1. Pt₂Al₃ intermetallic [P-3m1], biaxially strained by -0.8% in the (0001) plane: DFT (PBEsol) near-Fermi-level density of states (DOS, window half-width ≈ 0.4 eV) 0.185 states/eV per atom
2. LaNiBN [P4/nmm], S substituting for N, 12.5% S: AM05 near-Fermi-level density of states (DOS, window half-width ≈ 0.4 eV) 0.414 states/eV per atom
3. Pd [Fm-3m], neutral Pd vacancy, 27-atom cell: DFT (PBEsol) (remark: doubtful) near-Fermi-level density of states (DOS, window half-width ≈ 0.4 eV) 1.642 states/eV per atom
4. BaCu₃Ga₄ intermetallic [P4/mmm], neutral vacancy on the Cu sublattice (8-fold site), 32 atoms/cell: DFT (PBEsol) near-Fermi-level density of states (DOS, window half-width ≈ 0.4 eV) 0.453 states/eV per atom
5. LiTi2O4 [I41/amd], Na substituting for Li, 1 in 4: DFT-LDA near-Fermi-level density of states (DOS, window half-width ≈ 0.4 eV) 0.355 states/eV per atom
6. Al₆N₅P [P3m1], neutral P antisite on the N site (site 1 of 5), 36 atoms/cell: PBE+D3(BJ) (remark: doubtful) near-Fermi-level density of states (DOS, window half-width ≈ 0.4 eV) 0.098 states/eV per atom
7. Ti₃MoAl₈ intermetallic [Amm2]: DFT-LDA near-Fermi-level density of states (DOS, window half-width ≈ 0.4 eV) 0.562 states/eV per atom
8. Ti [Fm-3m]: revPBE near-Fermi-level density of states (DOS, window half-width ≈ 0.4 eV) 1.704 states/eV per atom
9. ruthenium palladium aluminum iodide RuPd₄AlI₂ [I4/mmm], neutral vacancy on the Al sublattice, 32 atoms/cell: PBE+D3(BJ) near-Fermi-level density of states (DOS, window half-width ≈ 0.4 eV) 0.881 states/eV per atom
10. magnesium scandium boride MgScB₄ [Pmmm]: DFT (PBE) near-Fermi-level density of states (DOS, window half-width ≈ 0.4 eV) 0.198 states/eV per atom
11. Ni3Sn-type Ni₃Zr, neutral Zr antisite on the Ni site, 24 atoms/cell: DFT (r2SCAN) near-Fermi-level density of states (DOS, window half-width ≈ 0.4 eV) 0.504 states/eV per atom
12. α-Ta₅Si₃ [I4/mcm], Sb replacing Si (9-fold site), dopant: Sb, 16.7%: DFT (PBEsol) near-Fermi-level density of states (DOS, window half-width ≈ 0.4 eV) 0.438 states/eV per atom
13. ScHf₅ intermetallic [P-62m]: DFT (r2SCAN) near-Fermi-level density of states (DOS, window half-width ≈ 0.4 eV) 0.714 states/eV per atom
14. Pd₂AuInSn intermetallic [P3m1], Fe replacing Pd (next to 3 Au, 2 In, 3 Pd and 3 Sn), 1-in-12 replacement: DFT (r2SCAN) near-Fermi-level density of states (DOS, window half-width ≈ 0.4 eV) 0.420 states/eV per atom, spin polarization near the Fermi level -9.07 %, maximum atom-resolved spin moment 2.632 μ_B
15. PdPtSn8 [C222]: DFT (PBE) near-Fermi-level density of states (DOS, window half-width ≈ 0.4 eV) 0.399 states/eV per atom, PtSn₄–PdSn₄ mixing energy (Ccce endmembers as reference) 1.107 meV/atom
16. beta-AuTi₃ [Pm-3n]: DFT-LDA near-Fermi-level density of states (DOS, window half-width ≈ 0.4 eV) 1.133 states/eV per atom
17. TiNbN2 [I41/amd]: AM05 near-Fermi-level density of states (DOS, window half-width ≈ 0.4 eV) 0.446 states/eV per atom
18. tin germanide SnGe₃ [R3m], Bi replacing Ge (next to 1 Ge and 3 Sn), 1-in-21 replacement: DFT (PBE) near-Fermi-level density of states (DOS, window half-width ≈ 0.4 eV) 0.143 states/eV per atom
19. WNbSe₃Te [P3m1], P replacing Se (site 2 of 3), 1-in-12 replacement: r2SCAN+D3(BJ) (remark: doubtful: the average over energy may be far from the value at the Fermi level itself, and can even change the other way) near-Fermi-level density of states (DOS, window half-width ≈ 0.4 eV) 0.373 states/eV per atom
20. Nb₃TaC₂N₂ [Pmm2], O replacing N (next to 6 Nb), dopant: O, 12.5%: DFT (r2SCAN) near-Fermi-level density of states (DOS, window half-width ≈ 0.4 eV) 0.484 states/eV per atom
21. Co3B [Pnma]: DFT (PBEsol) near-Fermi-level density of states (DOS, window half-width ≈ 0.4 eV) 1.052 states/eV per atom, spin polarization near the Fermi level -54.88 %, maximum atom-resolved spin moment 1.188 μ_B; vs experiment: ordered moment 1.116 μB (for Co, saturation magnetization)
22. Ti₄NbRu₅ intermetallic [P4/m], Ta replacing Ti, 1-in-12 replacement: DFT (PBE) near-Fermi-level density of states (DOS, window half-width ≈ 0.4 eV) 0.511 states/eV per atom
23. LuPdIn intermetallic [P31m]: DFT (r2SCAN) near-Fermi-level density of states (DOS, window half-width ≈ 0.4 eV) 0.543 states/eV per atom
24. SiC [Cm], N substituting for C (next to 2 C and 2 Si), 1 in 15: LAK near-Fermi-level density of states (DOS, window half-width ≈ 0.4 eV) 0.139 states/eV per atom